First-principles data

With LAK, we obtain for trigonal Cs2AuMnCl6 (space group P-3m1) a net magnetic moment μ of 0.40 Bohr magnetons per atom.

Calculations on tetragonal La2MnSb4 (space group P-4m2) (+3.6% shear, axes [100] and [001]) with DFT (LDA) yield a net magnetic moment μ of 0.00 Bohr magnetons per atom.

Calculations on MoVP2I2 (space group P-6m2) with LAK yield a net magnetic moment μ of 0.50 Bohr magnetons per atom.

Calculations on fcc Co (uniaxial strain ∥ [111]: +1.5%, transverse dimensions constant) with DFT (r2SCAN) yield a net magnetic moment μ of 1.90 Bohr magnetons per atom. Experiment gives unstrained Co (fcc, Fm-3m) a saturation moment per atom of 1.75 μB (0 K).

With DFT (PBEsol), we obtain for orthorhombic FeCoNi2 (space group Pmm2) (biaxial ε_∥ = +0.8%, (010) plane) a net magnetic moment μ of 1.39 Bohr magnetons per atom.

With DFT (PBEsol), we obtain for antiperovskite Mn3GaC (lattice fixed to that of Mn3GaN) a net magnetic moment μ of 0.77 Bohr magnetons per atom. Experiment gives unstrained Mn3GaC (Pm-3m) a saturation moment per atom of 0.6622 μB (powder, in a saturating field, 4.2 K, high-field magnetisation).

With DFT (r2SCAN), we obtain for VOSe (space group Cmmm) a net magnetic moment μ of 0.35 Bohr magnetons per atom.

With revTPSS, we obtain for SrCaVO4 (space group I4mm) a net magnetic moment μ of 0.12 Bohr magnetons per atom.

With hybrid DFT (HSE06), we obtain for hexagonal Cr2SbTe (space group P-6m2) a net magnetic moment μ of 1.75 Bohr magnetons per atom.

Calculations on spinel CoCr2O4 (space group Fd-3m) with MS2 yield a net magnetic moment μ of 0.43 Bohr magnetons per atom. When CoCr2O4 (Fd-3m) is measured, the saturation moment per atom is 0.0257 μB (spinel, 0 K).

Calculations on monoclinic HfW2VSi4 (space group Pm) with DFT (r2SCAN) yield a net magnetic moment μ of 0.14 Bohr magnetons per atom.

Calculations on tetragonal Li2MnCoAs2 (space group P-4m2) (biaxial ε_∥ = -1.2%, (001) plane) with revTPSS (remark: doubtful) yield a net magnetic moment μ of 0.35 Bohr magnetons per atom.

Calculations on tetragonal MnWAl2 (space group P4/mmm) with SCAN yield a net magnetic moment μ of 0.76 Bohr magnetons per atom.

Calculations on ScCd3MnO6 (space group R-3c) with PBE+U yield a net magnetic moment μ of 0.36 Bohr magnetons per atom.

With TPSS, we obtain for cubic Co3Fe (space group Pm-3m) a net magnetic moment μ of 1.88 Bohr magnetons per atom.

With DFT (PBEsol), we obtain for Mn6ZnSnC2 (space group P4/mmm) a net magnetic moment μ of 0.81 Bohr magnetons per atom. When MnSn0.166667Zn0.166667C0.333333 (alloy, Pm-3m) is measured, the saturation moment per atom is 0.192 μB (1.8 K, isothermal magnetization M(H)).